MgZnO2 (space group P-4m2); PBE0@PBE; calculated lowest direct bandgap: 4.479 eV [lab value: MgZnO2 (alloy, P63mc): band gap = 4.5 eV (film)]
tetragonal ordered InP0.5As0.5 (space group P-4m2); GW (G0W0 from PBE); calculated lowest direct bandgap: 0.588 eV